Calculated properties

RhCu4Al5 (C2/m) by optB86b-vdW → calculated band gap 0.00 eV
Pt₈SeS₇ (P1, no. 1), under uniaxial strain of -1.6% in the [010] direction by HSE06 → calculated smallest direct gap 1.217 eV, energy relative to the unstrained cell 2.483 meV/atom, uniaxial stress, positive in tension -2.372 GPa
Zn₂CuCaSe₄ (I-42m, no. 121), under uniaxial strain of +1.2% in the [110] direction by r2SCAN → lattice constant a 5.788 Å, lattice constant c 11.93 Å, density 4.573 g/cm³, mean distance to the nearest neighbour 2.477 Å, shortest distance from Cu to its first shell of neighbours 2.411 Å, longest distance from Cu to its first shell of neighbours 2.418 Å
NiPt₂CoFe₆ (P4mm, no. 99) by r2SCAN → net moment 2.11 μB/atom
B3AlAs4 (Amm2) by PET-OMat-S (machine-learned potential) → volume 16.4 Å³/atom
SnHgAg₂Se₄ (Pmn2₁, no. 31) by HSE06 → calculated smallest direct gap 0.463 eV
MoAl₃C₄ (R-3m, no. 166) by PET-MAD-S 1.6 (machine-learned potential) (remark: without LO-TO splitting) → top optical phonon 783 cm-1
OsK₂Br₆ (Fm-3m, no. 225), +2% [111] uniaxial strain, lateral dimensions fixed by HSE06 (remark: doubtful: the cells may be in different spin or electronic states, so their differences needn't come from the stated change) → largest spin moment on one atom 1.622 μB
NbSnS2Se2 (P-3m1) by rev-vdW-DF2 → energy of formation -0.66 eV/atom
SrCa3V2O8 (Amm2) by HSE06 → largest spin moment on one atom 1.046 μB
Sn₄MoC₅ (P3m1, no. 156) by HSE06 (remark: doubtful: it includes the strain energy of another functional's geometry) → energy of formation 0.86 eV/atom
Ru₆FeW (P4/mmm, no. 123) by HSE06 (remark: not the ground state) → net moment 0.49 μB/atom
YSe (Pm-3m, no. 221) by MS0 → volume 22.3 Å³/atom; vs experiment: YSe (Fm-3m): volume 23.19 Å³/atom (diffraction)
RhLi₂Na₂O₄ (C2/m, no. 12) by PBEsol → net moment 0.11 μB/atom
2H graphite (C), under uniaxial strain of -0.75% in the [1-100] direction by MS2 → reflectance at 589 nm 27.39 %, refractive index at 589 nm 2.521, extinction coefficient at 589 nm 1.221, refractive index at 193 nm 0.782, extinction coefficient at 193 nm 0.628; vs experiment: unstrained C (graphite, P63/mmc): refractive index 2.5 (at 589 nm)
CoTaHfSi₂ (I-4m2, no. 119) by PBEsol → energy of formation -0.42 eV/atom